Cu2SnTe3 (Imm2) by PET-OMat-S (machine-learned potential) -> atomic volume 29 Å³ per atom
Mg3Ti2Ru (P4/mmm) by LDA -> atomic volume 18 Å³ per atom
Al4Sb3Se (Pmm2) by PBEsol -> atomic volume 22 Å³ per atom
Y2Ag2Se3S (Cm), at 2 GPa by MACE-MPA-0 (machine-learned potential) -> atomic volume 25 Å³ per atom
fluorite-type platinum dialuminide by HSE06 -> atomic volume 17 Å³ per atom [experiment: volume = 17.20 Å³/atom (diffraction)]
Cu2Sn (P4/nmm) by MS1 -> atomic volume 15 Å³ per atom
RbRaF6 (Pm-3), +1% uniaxial strain along [001] by r2SCAN+SOC -> atomic volume 17 Å³ per atom
SrAgAsO4 (Cmcm) by HSE06 -> atomic volume 15 Å³ per atom
ordered Cd0.5Zn0.5O (R3m) by r2SCAN -> atomic volume 14 Å³ per atom
MgHg2Pb2S5 (Imm2) by PBEsol -> atomic volume 28 Å³ per atom
Ca5As7P (Cm) by PBEsol -> atomic volume 24 Å³ per atom
Au2GaAlSe4 (I-42m) by r2SCAN -> atomic volume 24 Å³ per atom
YScIn2N4 (P4mm) by r2SCAN -> atomic volume 13 Å³ per atom
NbTiN (P31m) by optB88-vdW -> atomic volume 13 Å³ per atom
LaNi2Ge2 (I4/mmm) by HSE12 -> atomic volume 17 Å³ per atom
CrAg3Te4 (P-43m) by HSE06 -> atomic volume 35 Å³ per atom
In4BPSb4 (R3m) by r2SCAN -> atomic volume 31 Å³ per atom
Ni2CuAl (Fm-3m) by r2SCAN+rVV10 -> atomic volume 11 Å³ per atom
W3Pt (P2/m) by HSE06 -> atomic volume 16 Å³ per atom
ZnGeO3 (Amm2), +3% uniaxial strain along [010] by LDA -> atomic volume 14 Å³ per atom
Ba2Te2SeS (P1) by r2SCAN -> atomic volume 37 Å³ per atom
Ti3NiPd2Ge3 (Amm2) by PBEsol -> atomic volume 15 Å³ per atom
löllingite (iron diarsenide) by SevenNet-0 (machine-learned potential) -> atomic volume 15 Å³ per atom [experiment: volume = 15.23 Å³/atom (diffraction)]
MgCd3Se2Te2 (P3m1), at 8 GPa by HSE06 -> atomic volume 28 Å³ per atom